Calculated properties

We ran rigid-ion Morse (force field) on tetragonal Sr2ZrTiO6 [I4/m] and found that its cell volume per atom is 13.1 Å³ per atom.
As measured, CdO (Fm-3m) has a volume of 12.94 Å³/atom (diffraction). When cubic cadmium(II) oxide (CdO) [F-43m] is calculated with DFT (PBEsol), the cell volume per atom is 16.1 Å³ per atom.